First-principles data

Task: estimate the rVV10 result for C8H6N2O2S4 (P-1) (at 6 GPa).
Answer: mean atomic volume 10 Å³ per atom
In the lab, C8H6N2O2S4 (P-1) at ambient pressure shows a volume of 12.81 Å³/atom (298 K, diffraction).

Q: What does HSE06 give for ScSb (P4/mmm) (remark: doubtful: it relaxed to a cell whose proportions differ from the given one's by over 8%)?
A: The E_f is -0.7 eV atom⁻¹.
Measurements on ScSb (Fm-3m) find a formation enthalpy of -224 kJ/mol (298 K, direct synthesis calorimetry).